HSE06 gives TiO2-II in Pbcn (-1.5% biaxial strain in the (001) plane) a computed E_g (direct) of 4.176 eV. Experimentally, unstrained TiO2 (anatase, I41/amd) has a smallest direct gap of 3.98 eV (experiment quoted from earlier work).

r2SCAN predicts that MoFe3Si2 in P4/mmm (-0.8% uniaxial strain along [001]) has a volume per atom of 11.0 Å³ per atom.

PBEsol gives Al3GaN4 in R3m, no. 160 a lowest ω_opt(Γ) (< 0 if imaginary) of 124.1 1/cm, an average κ_L at 300 K of 123.4 W m-1 K-1, a lattice thermal conductivity perpendicular to the c axis at 300 K of 156.4 W m-1 K-1 and an isotopically pure lattice thermal conductivity κ_pure at 300 K, averaged over x, y and z of 128.6 W m-1 K-1.

WC gives Ga3InP4 in Pm, no. 6 (P = 6 GPa) a volume per atom of 20.4 Å³ per atom.

MACE-MPA-0 (machine-learned potential) predicts that Ti5NbC2N4 in Amm2 has an incompressibility of 233 GPa.

PBEsol gives SrMgNI in P-6m2 a formation enthalpy of -0.98 eV atom⁻¹.

r2SCAN gives Cu2Ti3AgPt4 in Pmmm, no. 47 a density of states within about 0.4 eV of the Fermi energy of 0.635 states/eV per atom and a max. Γ phonon freq. (computed cell) of 264.6 1/cm.

r2SCAN predicts that AlScN2 in P-4m2, no. 115 (+2% (001) biaxial strain) has a volume per atom of 12.6 Å³ per atom.

BLYP+D3(BJ) predicts that Al2SeS in P2/m, no. 10 has an average electronic part of the relative permittivity of 6.070 and an orientationally averaged refractive index in the long-wavelength limit of 2.464.

r2SCAN predicts that Ti4AsInN2 in P-6m2 has a D_calc of 6.231 g cm⁻³, an average nearest-neighbor distance of 2.276 Å, a cell parameter a of 3.141 Å, a lattice constant c of 12.76 Å and a mean distance d_avg of the 12 nearest atoms from the As site of 2.861 Å.

r2SCAN gives RuNb3 in C2/m, no. 12 a density of states within about 0.4 eV of the Fermi energy of 0.594 states/eV per atom.

HISS+SOC predicts that InPtCu2 in I4/mmm, no. 139 has a density of states within about 0.2 eV of the Fermi energy of 0.254 states/eV per atom and an average Fermi velocity of 12.95 10⁵ m/s.

GW (G₀W₀@HSE06) gives zinc-blende BeSe in F-43m (+2.4% biaxial strain in the (111) plane) a computed bandgap energy of 4.08 eV. In the lab, unstrained BeSe (adamantine, F-43m) shows a band gap of 4.3 eV (300 K).

r2SCAN gives RuRh in P4/nmm an electron-phonon resistivity at 300 K of 8.9 uOhm cm.

PBEsol predicts that SnRbSb in R3m, no. 160 has a lowest ω_opt(Γ) (< 0 if imaginary) of 57.79 1/cm, an average κ_L at 300 K of 2.066 W m-1 K-1, a lattice thermal conductivity perpendicular to the c axis at 300 K of 2.234 W m-1 K-1, a lattice thermal conductivity parallel to c (300 K) of 1.729 W m-1 K-1 and an isotopically pure lattice thermal conductivity κ_pure at 300 K, averaged over x, y and z of 2.093 W m-1 K-1.

SevenNet-0 (machine-learned potential) predicts that AlPtMg2 in P63/mmc, no. 194 has a volume per atom of 17.9 Å³ per atom.

r2SCAN predicts that Ge2Sn5Si in Cmm2, no. 35 (+1.5% (001) biaxial strain) has a lowest ω_opt(Γ) (< 0 if imaginary) of 45.25 1/cm.

r2SCAN gives GaIrSc in P-6m2, no. 187 an in-plane ρλ product of 9.363 10⁻¹⁶ Ω m² and a c-axis resistivity–mean free path product of 38.52 10⁻¹⁶ Ω m².

PBEsol gives AgPt4Cd3 in I4/mmm, no. 139 a volume per atom of 16.4 Å³ per atom.

r2SCAN predicts that Rb2MnCl5Br in I4mm has a conduction-band effective mass of 0.84 m₀.

MACE-MPA-0 (machine-learned potential) gives GaNiTa in P-6m2, no. 187 an elastic stiffness constant C44 of 84.45 GPa, an isotropic Poisson ratio (VRH) of 0.323, a polycrystalline longitudinal sound velocity of 5.012 km s⁻¹, a transverse elastic wave velocity in the polycrystal of 2.565 km s⁻¹ and a θ_D^el of 352.4 K.

r2SCAN predicts that Be2CuInS4 in I-42m has a volume per atom of 17.6 Å³ per atom.

HSE06 predicts that LiHf in P4/nmm, no. 129 (remark: doubtful) has an average Fermi velocity of 3.710 10⁵ m/s.

PET-OMat-S (machine-learned potential) predicts that TiTlLiF6 in P312, no. 149 has an elastic stiffness constant C44 of 10.60 GPa, an isotropic Poisson ratio (VRH) of 0.321, a polycrystalline longitudinal sound velocity of 3.138 km s⁻¹, a transverse elastic wave velocity in the polycrystal of 1.611 km s⁻¹ and a θ_D^el of 210.6 K.

PET-OMAD-S (machine-learned potential) gives Cs3RbNa2As2 in P3m1 a Voigt–Reuss–Hill shear modulus of 7.29 GPa, a Hill Young's modulus E_H of 18.35 GPa, an elastic stiffness constant C11 of 26.27 GPa, an elastic stiffness constant C12 of 11.51 GPa, an elastic stiffness constant C13 of 8.34 GPa and an elastic stiffness constant C33 of 13.31 GPa.

PBEsol predicts that TiKO3 in C2/m, no. 12 has a θ_D^el of 543.7 K.

HSE06 gives InNiBa in P63/mmc, no. 194 a computed bandgap energy of 0.00 eV.

CAM-B3LYP predicts that Cu3N in Pm-3m (+3% uniaxial strain along [111]) has a computed E_g (direct) of 4.200 eV, an E_strained − E_unstrained of 2.516 meV per atom and a σ (uniaxial, tension positive) of 1.953 GPa. Experiment gives Cu3N (Pm-3m) a smallest direct gap of 1.79 eV (direct Tauc gap, N-rich film sputtered in pure N2 at 3.5 Pa, surface oxidised, transmission).

WC gives cubic cadmium monosulfide in F-43m, no. 216 (+0.5% (110) biaxial strain) a computed bandgap energy of 0.94 eV. When unstrained CdS (cubic, F-43m) is measured, the band gap is 2.5 eV (direct).

SevenNet-l3i5 (machine-learned potential) predicts that ScGdO2 in R-3m, no. 166 has a volume per atom of 17.8 Å³ per atom.

PBEsol predicts that cobaltous oxide in P42/mmc, no. 131 has a density of states within about 0.2 eV of the Fermi energy of 1.085 states/eV per atom, an average Fermi velocity of 1.658 10⁵ m/s and a spin polarization near the Fermi level of -63.41 %.

vdW-DF gives RhV in Cmmm, no. 65 a density of states within about 0.2 eV of the Fermi energy of 0.867 states/eV per atom and an average Fermi velocity of 2.571 10⁵ m/s.